zinc-blende GaN by GFN1-xTB (tight binding) → shear modulus (Hill average) 54.47 GPa, Young's modulus (Hill average) 137.7 GPa, elastic constant C11 147.4 GPa, elastic constant C12 72.34 GPa, elastic constant C44 69.88 GPa, Poisson's ratio (Hill average) 0.264 [lab value: C11 = 285 GPa (4.7 K, picosecond acoustics); GaN (F-43m): Young's modulus = 293 GPa (film, Berkovich nanoindentation), C12 = 149 GPa (film, 515 nm, 295 K, surface Brillouin scattering), C44 = 157.7 GPa (film, 515 nm, 295 K, surface Brillouin scattering); GaN (P63mc): shear modulus = 123 GPa (isotropic average of measured elastic constants), Poisson's ratio = 0.23 (biaxial strain, survey of literature data, x-ray lattice strain)]
Li2 O6 Sn1 Te1 (R3, no. 146) by SevenNet-l3i5 (machine-learned potential) → shear modulus (Hill average) 79.14 GPa, Young's modulus (Hill average) 195.1 GPa, elastic constant C11 217.2 GPa, elastic constant C12 59.70 GPa, elastic constant C13 78.95 GPa, elastic constant C33 226.4 GPa
FeMn2Ni (P4/mmm) by PET-OMat-S (machine-learned potential) (remark: not the ground state) → shear modulus (Hill average) 116.7 GPa, Young's modulus (Hill average) 235.8 GPa, elastic constant C11 165.0 GPa, elastic constant C12 31.99 GPa, elastic constant C13 36.74 GPa, elastic constant C33 181.9 GPa
CoCu3 (Pmmm) by SevenNet-l3i5 (machine-learned potential) → shear modulus (Hill average) 57.30 GPa, Young's modulus (Hill average) 156.3 GPa, Poisson's ratio (Hill average) 0.364, longitudinal speed of sound in a polycrystal 5.472 km/s, transverse speed of sound in a polycrystal 2.533 km/s, elastic Debye temperature 375.2 K
Fe1 Ga4 (Im3̄m, no. 229) by PET-OMat-S (machine-learned potential) → shear modulus (Hill average) 45.05 GPa, Young's modulus (Hill average) 115.4 GPa, elastic constant C11 142.2 GPa, elastic constant C12 60.48 GPa, elastic constant C44 48.08 GPa, highest zone-centre vibration of the computed cell 312.5 cm⁻¹
marcasite-type OsP₂ (Pnnm, no. 58) by PBEsol → shear modulus (Hill average) 164.4 GPa, Young's modulus (Hill average) 397.6 GPa, Poisson's ratio (Hill average) 0.209, longitudinal speed of sound in a polycrystal 6.827 km/s, transverse speed of sound in a polycrystal 4.140 km/s
Ga3AsSb2 (P3m1) by PET-OMAD-S (machine-learned potential) → shear modulus (Hill average) 29.37 GPa, Young's modulus (Hill average) 74.16 GPa, elastic constant C11 93.50 GPa, elastic constant C12 37.22 GPa, elastic constant C13 22.90 GPa, elastic constant C33 115.9 GPa
Cr1 O4 Ta1 (Pmn2₁, no. 31) by PBEsol → shear modulus (Hill average) 57.71 GPa, Young's modulus (Hill average) 140.1 GPa, largest spin moment on one atom 2.276 μB [lab value: Cr1 O4 Ta1 (alloy, P42/mnm): shear modulus = 107 GPa, Young's modulus = 268 GPa]
Pb5 S3 Se3 Sn1 (Cm, no. 8) by PET-MAD-S 1.6 (machine-learned potential) → shear modulus (Hill average) 23.89 GPa, Young's modulus (Hill average) 61.77 GPa, Poisson's ratio (Hill average) 0.293, longitudinal speed of sound in a polycrystal 3.319 km/s, transverse speed of sound in a polycrystal 1.797 km/s, elastic Debye temperature 197.0 K
rock-salt SnS by PBEsol → shear modulus (Hill average) 33.64 GPa, Young's modulus (Hill average) 85.21 GPa, elastic constant C11 154.7 GPa, elastic constant C12 13.85 GPa, elastic constant C44 19.49 GPa, Poisson's ratio (Hill average) 0.266 [lab value: SnS (Pnma): shear modulus = 23.11 GPa (polycrystal, 97% dense, ultrasonic speeds), Young's modulus = 39.6 GPa (ultrasonic pulse echo), Poisson's ratio = 0.251 (polycrystal, 97% dense, ultrasonic longitudinal and transverse speeds)]
S1 Si1 Zr1 (P4/nmm, no. 129) by MACE-MPA-0+D3(BJ) (machine-learned potential) → shear modulus (Hill average) 112.8 GPa, Young's modulus (Hill average) 274.3 GPa, elastic constant C11 299.8 GPa, elastic constant C12 124.4 GPa, elastic constant C13 83.47 GPa, elastic constant C33 274.8 GPa
ordered WGe₀.₅Si₀.₅O₄ (Cmm2, no. 35) by PET-OMat-S (machine-learned potential) → shear modulus (Hill average) 109.7 GPa, Young's modulus (Hill average) 283.0 GPa, Poisson's ratio (Hill average) 0.289, longitudinal speed of sound in a polycrystal 6.880 km/s, transverse speed of sound in a polycrystal 3.745 km/s, elastic Debye temperature 567.1 K